DFT results

1. Co2 Ge1 Si1 in P21, No. 4, uniaxial strain ε = +4.5% along [100]: DFT (PBE) unit cell dimension a 4.740 Å, unit-cell edge length b 4.477 Å, unit-cell edge length c 4.495 Å, volumetric mass density 7.612 g/cm³, average nearest-neighbor distance ⟨d_NN⟩ 2.335 Å, minimum distance from Co to its nearest neighbors 2.313 Å
2. As1 Cd2 F1 in R3m, No. 160, at p = 2 GPa: DFT (PBE) unit cell dimension a 4.500 Å, unit-cell edge length c 13.40 Å, volumetric mass density 6.755 g/cm³, average nearest-neighbor distance ⟨d_NN⟩ 2.514 Å
3. La3FeAl2O9 in P4/mmm, -1.2% biaxial strain in the (001) plane: DFT (PBEsol) unit cell dimension a 3.730 Å, unit-cell edge length c 11.50 Å, volumetric mass density 6.962 g/cm³, average nearest-neighbor distance ⟨d_NN⟩ 2.027 Å, minimum distance from O to its nearest neighbors 1.865 Å, maximum distance from O to its first-shell neighbors 1.946 Å
4. B1 In4 P5 in Cm, No. 8, biaxially strained by -2% in the (001) plane: DFT (r2SCAN) unit cell dimension a 12.86 Å, unit-cell edge length b 3.881 Å, unit-cell edge length c 9.822 Å, volumetric mass density 4.755 g/cm³, average nearest-neighbor distance ⟨d_NN⟩ 2.314 Å, minimum distance from In to its nearest neighbors 2.496 Å
5. Ba4 Co6 La2 O13 in Fmmm, No. 69: PBE+U unit cell dimension a 7.971 Å, unit-cell edge length b 8.239 Å, unit-cell edge length c 23.13 Å
6. Fe2 O14 P4 Sr1 in P-1, No. 2: PBE+U unit cell dimension a 4.878 Å, unit-cell edge length b 7.175 Å, unit-cell edge length c 8.005 Å; vs measured: a = 4.795, b = 7.108, c = 7.83 Å (diffraction, on the paper's own axes)
7. Cd1 Pb2 Sn3 Te6 in P4/mmm, No. 123, uniaxial strain ε = -0.5% along [110]: DFT (PBEsol) unit cell dimension a 4.439 Å, unit-cell edge length c 18.82 Å, volumetric mass density 7.383 g/cm³, average nearest-neighbor distance ⟨d_NN⟩ 3.079 Å, minimum distance from Sn to its nearest neighbors 3.068 Å, maximum distance from Sn to its first-shell neighbors 3.181 Å
8. hcp silver, uniaxial strain ε = +0.5% along [0001]: DFT (PBE) unit cell dimension a 2.933 Å, unit-cell edge length c 4.807 Å, volumetric mass density 10.01 g/cm³, average nearest-neighbor distance ⟨d_NN⟩ 2.933 Å, minimum distance from Ag to its nearest neighbors 2.933 Å, maximum distance from Ag to its first-shell neighbors 2.940 Å; vs measured: unstrained Ag (Fm-3m): density 10.5 g/cm³ (pure); unstrained Ag (P63/mmc): a = 2.93, c = 4.79 Å (diffraction)
9. Ge3 Sn1 in P63mc, No. 186: DFT (PBEsol) unit cell dimension a 4.167 Å, unit-cell edge length c 13.68 Å, volumetric mass density 5.436 g/cm³, average nearest-neighbor distance ⟨d_NN⟩ 2.516 Å, minimum distance from Sn to its nearest neighbors 2.594 Å, maximum distance from Sn to its first-shell neighbors 2.640 Å
10. zirconium molybdate in P-3m1, No. 164, biaxially strained by -1.5% in the (0001) plane: PBE+D3(BJ) unit cell dimension a 5.835 Å, unit-cell edge length c 6.079 Å, volumetric mass density 3.809 g/cm³, average nearest-neighbor distance ⟨d_NN⟩ 1.789 Å, minimum distance from Zr to its nearest neighbors 2.075 Å, maximum distance from Zr to its first-shell neighbors 2.075 Å; vs measured: unstrained ZrMo2O8 (monoclinic, C2/c): density 4.771 g/cm³ (powder, X-ray density, X-ray diffraction)
11. Ge4SSeTe2 in C2/m: DFT (LDA) unit cell dimension a 13.17 Å, unit-cell edge length b 3.997 Å, unit-cell edge length c 6.925 Å, volumetric mass density 6.077 g/cm³, average nearest-neighbor distance ⟨d_NN⟩ 2.762 Å, β angle of the conventional unit cell 100.1 degrees
12. Al1 B1 N1 P1 in P3m1, No. 156: DFT (PBEsol) unit cell dimension a 3.155 Å, unit-cell edge length c 5.306 Å, volumetric mass density 3.005 g/cm³, average nearest-neighbor distance ⟨d_NN⟩ 1.766 Å, minimum distance from B to its nearest neighbors 1.593 Å, maximum distance from B to its first-shell neighbors 1.593 Å
13. Si4 Ti3 Zr1 in Cmc21, No. 36, biaxially strained by +1.5% in the (100) plane: DFT (r2SCAN) unit cell dimension a 7.274 Å, unit-cell edge length b 10.32 Å, unit-cell edge length c 6.754 Å, volumetric mass density 4.548 g/cm³, average nearest-neighbor distance ⟨d_NN⟩ 2.506 Å, minimum distance from Zr to its nearest neighbors 2.657 Å
14. Au1 F6 O2 in P-1, No. 2: r²SCAN+D3(BJ) unit cell dimension a 4.721 Å, unit-cell edge length b 4.963 Å, unit-cell edge length c 5.074 Å, volumetric mass density 5.053 g/cm³, average nearest-neighbor distance ⟨d_NN⟩ 1.751 Å, minimum distance from O to its nearest neighbors 1.165 Å; vs measured: a = 4.935, b = 4.98, c = 5.013 Å (single crystal, 151 K, single-crystal X-ray diffraction, on the paper's own axes)
15. As1 Nb2 P1 in Cm, No. 8, uniaxial strain ε = -4.5% along [100]: DFT (r2SCAN) unit cell dimension a 11.55 Å, unit-cell edge length b 3.425 Å, unit-cell edge length c 10.32 Å, volumetric mass density 7.400 g/cm³, average nearest-neighbor distance ⟨d_NN⟩ 2.536 Å, minimum distance from Nb to its nearest neighbors 2.478 Å
16. yttrium oxide in P42/mcm, No. 132: DFT (r2SCAN) unit cell dimension a 5.346 Å, unit-cell edge length c 5.582 Å, volumetric mass density 4.701 g/cm³, average nearest-neighbor distance ⟨d_NN⟩ 2.240 Å, min. NN distance for Y 2.158 Å; vs measured: Y2O3 (cubic, Ia-3): density 5 g/cm³ (theoretical density, X-ray and pycnometer)
17. Rh2O3(II)-type indium oxide, biaxially strained by +1% in the (001) plane: DFT (r2SCAN) unit cell dimension a 8.071 Å, unit-cell edge length b 5.582 Å, unit-cell edge length c 5.572 Å, volumetric mass density 7.345 g/cm³, average nearest-neighbor distance ⟨d_NN⟩ 2.150 Å, minimum distance from In to its nearest neighbors 2.139 Å; vs measured: In2O3 (Pbcn): a = 7.929, b = 5.482, c = 5.59 Å (powder, on the paper's own axes); unstrained In2O3 (cubic, Ia-3): density 7.18 g/cm³ (298 K)
18. Hf2ZrTi2S10, sheet, +0.5% uniaxial strain in its plane, at right angles to a shortest lattice vector: DFT (PBEsol) unit cell dimension a 6.086 Å, unit-cell edge length b 17.66 Å, average nearest-neighbor distance ⟨d_NN⟩ 2.451 Å, height difference Δz between the highest and lowest atoms 2.885 Å, minimum distance from S to its nearest neighbors 2.428 Å, maximum distance from S to its first-shell neighbors 2.543 Å
19. 3C-silicon carbide in F-43m, No. 216, biaxially strained by +1% in the (111) plane: DFT (PBEsol) unit cell dimension a 4.382 Å, volumetric mass density 3.165 g/cm³, average nearest-neighbor distance ⟨d_NN⟩ 1.888 Å, minimum distance from C to its nearest neighbors 1.888 Å, maximum distance from C to its first-shell neighbors 1.901 Å, ε_⊥ (normal to the (111) plane) -0.213 %; vs measured: unstrained SiC (beta, F-43m): density 3.15 g/cm³ (single crystal, whisker, from specific gravity); unstrained SiC (β (sphalerite), F-43m): a = 4.348 Å (298 K)
20. W3MoSe8 in Imm2, +0.8% biaxial strain in the (010) plane: PBE+D3(BJ) unit cell dimension a 3.307 Å, unit-cell edge length b 25.46 Å, unit-cell edge length c 5.728 Å, volumetric mass density 8.810 g/cm³, average nearest-neighbor distance ⟨d_NN⟩ 2.538 Å, minimum distance from W to its nearest neighbors 2.534 Å
21. H4 O3 Sr1 in Pmc21, No. 26, biaxially strained by +0.8% in the (100) plane: PBE+D3(BJ) unit cell dimension a 3.657 Å, unit-cell edge length b 6.180 Å, unit-cell edge length c 6.682 Å, volumetric mass density 3.071 g/cm³, average nearest-neighbor distance ⟨d_NN⟩ 1.196 Å, minimum distance from H to its nearest neighbors 0.975 Å
22. Al1 As3 Ga1 In2 Sb1 in Cm, No. 8, uniaxial strain ε = -4.5% along [100]: DFT (PBEsol) unit cell dimension a 13.45 Å, unit-cell edge length b 4.267 Å, unit-cell edge length c 7.432 Å, volumetric mass density 5.306 g/cm³, average nearest-neighbor distance ⟨d_NN⟩ 2.524 Å, minimum distance from Al to its nearest neighbors 2.420 Å
23. iron selenide in P63/mmc, No. 194, uniaxial strain ε = +0.75% along [1-100]: DFT (PBEsol) unit cell dimension a 3.746 Å, unit-cell edge length c 4.898 Å, volumetric mass density 7.564 g/cm³, average nearest-neighbor distance ⟨d_NN⟩ 2.463 Å, minimum distance from Fe to its nearest neighbors 2.449 Å, maximum distance from Fe to its first-shell neighbors 2.488 Å; vs measured: unstrained FeSe (NiAs type, P63/mmc): a = 3.64, c = 5.96 Å; unstrained FeSe (hexagonal, P63/mmc): density 6.7 g/cm³ (298 K)
24. lithium niobate in C2/m, No. 12, uniaxial strain ε = -1.6% along [010]: DFT (PBEsol) unit cell dimension a 5.056 Å, unit-cell edge length b 9.470 Å, unit-cell edge length c 5.050 Å, volumetric mass density 4.165 g/cm³, average nearest-neighbor distance ⟨d_NN⟩ 1.973 Å, minimum distance from Li to its nearest neighbors 2.041 Å; vs measured: unstrained LiNbO3 (R3c): density 4.64 g/cm³ (298 K)
25. Nb6 W1 in Fmmm, No. 69, uniaxial strain ε = +2.4% along [100]: DFT (PBEsol) unit cell dimension a 3.323 Å, unit-cell edge length b 4.482 Å, unit-cell edge length c 32.49 Å, volumetric mass density 10.17 g/cm³, average nearest-neighbor distance ⟨d_NN⟩ 2.787 Å, minimum distance from W to its nearest neighbors 2.784 Å
26. rhombohedral double perovskite Ba2BiSbO6: DFT (PBEsol) unit cell dimension a 6.069 Å, unit-cell edge length c 14.62 Å, volumetric mass density 7.489 g/cm³, average nearest-neighbor distance ⟨d_NN⟩ 2.179 Å, minimum distance from Bi to its nearest neighbors 2.312 Å, maximum distance from Bi to its first-shell neighbors 2.312 Å; vs measured: a = 6.057, c = 14.781 Å (diffraction)
27. ReBiO4 in Cmcm, -1% uniaxial strain along [001]: DFT (LDA) unit cell dimension a 3.838 Å, unit-cell edge length b 15.01 Å, unit-cell edge length c 5.412 Å, volumetric mass density 9.780 g/cm³, average nearest-neighbor distance ⟨d_NN⟩ 1.986 Å, minimum distance from Re to its nearest neighbors 1.858 Å; vs measured: ReBiO4 (Cmcm): a = 3.839, b = 14.914, c = 5.534 Å (diffraction, on the paper's own axes)
28. As3 Ga5 P2 in R3m, No. 160, uniaxial strain ε = +1.5% along [11-20]: DFT (PBEsol) unit cell dimension a 3.940 Å, unit-cell edge length c 48.14 Å, volumetric mass density 4.845 g/cm³, average nearest-neighbor distance ⟨d_NN⟩ 2.392 Å, minimum distance from Ga to its nearest neighbors 2.357 Å, maximum distance from Ga to its first-shell neighbors 2.451 Å
29. Hf3 S8 Sn1 in P-3m1, No. 164: PBE+D3(BJ) unit cell dimension a 3.615 Å, unit-cell edge length c 23.11 Å, volumetric mass density 5.784 g/cm³, average nearest-neighbor distance ⟨d_NN⟩ 2.546 Å
30. Mo2S3Te in Imm2: PBE+D3(BJ) unit cell dimension a 3.229 Å, unit-cell edge length b 25.65 Å, unit-cell edge length c 5.553 Å, volumetric mass density 6.003 g/cm³, average nearest-neighbor distance ⟨d_NN⟩ 2.450 Å, minimum distance from Te to its nearest neighbors 2.694 Å
31. Ge1 La2 Mg1 O6 in P4/mmm, No. 123: DFT (PBEsol) unit cell dimension a 3.865 Å, unit-cell edge length c 7.662 Å, volumetric mass density 6.828 g/cm³, average nearest-neighbor distance ⟨d_NN⟩ 2.031 Å
32. Al1 In1 P1 Sb1 in Pmm2, No. 25, biaxially strained by -2% in the (001) plane: DFT (PBE) unit cell dimension a 4.161 Å, unit-cell edge length b 4.229 Å, unit-cell edge length c 6.193 Å, volumetric mass density 4.488 g/cm³, average nearest-neighbor distance ⟨d_NN⟩ 2.528 Å, minimum distance from Sb to its nearest neighbors 2.639 Å